Calculated properties

magnesium pyrosulfate (space group P-1) by evGW0 → theoretical band gap 10.62 eV
AgCuCdGeSe4 (space group I-4) by HSE06+D3 → theoretical band gap 0.95 eV
LaRhO3 (space group Pnma) by DD-RSH-CAM with spin-orbit coupling → theoretical band gap 2.57 eV [measured: band gap 1.6 eV]
holmium oxysulfide (space group P-3m1) by HSE (remark: 4f levels left out) → theoretical band gap 4.12 eV
β-NaFeO2-type lithium thiogallate by r2SCAN+rVV10 → theoretical band gap 3.66 eV [measured: band gap 4.15 eV]
pyrochlore calcium pyrotantalate by HSE → theoretical band gap 3.78 eV
Pd₆LaSi₄ (space group P-6m2) by DFT-LDA → theoretical band gap 0.00 eV
GaCdSbTe (space group R3m), start: HSE06 by GW (G0W0@HSE06) → theoretical band gap 0.80 eV
Pb₂Rb₂Te₃ (space group C2/c) by HSE → theoretical band gap 1.07 eV
Au₁₇Sr₂ (space group R-3m) by r2SCAN+rVV10 → theoretical band gap 0.00 eV
Nd2MgSe4 (space group Fd-3m) by HSE (remark: 4f levels left out) → theoretical band gap 1.83 eV
GaSiO3 (space group P-31m) by HSE06 with spin-orbit coupling → theoretical band gap 5.44 eV
Au32C (space group Pm-3m), no spin by r²SCAN → theoretical band gap 0.00 eV
PtCa₂N₂ (space group Immm) by r²SCAN → theoretical band gap 0.09 eV
bismuth trifluoride (space group P321), spin-unpolarized by r2SCAN0 → theoretical band gap 7.89 eV
In7V8SbO28 (space group C2) by r2SCAN+U → theoretical band gap 0.98 eV
GaCsP (space group Immm) by r2SCANh → theoretical band gap 0.35 eV
InMg₂AgS₄ (space group Cm) by HSE → theoretical band gap 1.72 eV
ZnPr₂BaS₅ (space group I4/mcm) by HSE (remark: 4f levels left out) → theoretical band gap 2.09 eV
Y₂Sr₂O₅ (space group Cmcm) by HSE → theoretical band gap 4.80 eV
Ta₁₂GaBi₃O₃₆ (space group Cm), spin-unpolarized by r2SCANh → theoretical band gap 4.21 eV
Hg₃Cs₂Se₄ (space group Ibam) by r2SCAN+rVV10 → theoretical band gap 1.75 eV [measured: optical gap 2.1 eV (at an unstated temperature)]
Zn₆Pt₄La (space group P-6m2) by r²SCAN → theoretical band gap 0.00 eV
Sc3Pt5 (space group P-62m) by r²SCAN → theoretical band gap 0.00 eV
orthorhombic NaTaO3 (space group Pnma) by HSE → theoretical band gap 4.17 eV [measured: band gap 3.96 eV (perovskite)]
Ga₂Fe₂S₅ (space group P-3m1) by r2SCAN+rVV10 → theoretical band gap 0.43 eV
Ga₂Si₂O₇ (space group P2₁/c) by r2SCAN0 → theoretical band gap 7.21 eV
Sr2HfS4 (space group Pbam) by HSEsol → theoretical band gap 2.26 eV
Zr₂Mg₃O₇ (space group I4/mmm) by evGW0 → theoretical band gap 2.81 eV
triclinic CaGe₂O₅ by DD-r2SCANH with spin-orbit coupling → theoretical band gap 6.12 eV
Be2SnSiAs4 (space group I-4) by r2SCAN+rVV10 → theoretical band gap 0.92 eV
Ca₃Tl₂Cl₈ (space group C2/m) by HSE → theoretical band gap 5.69 eV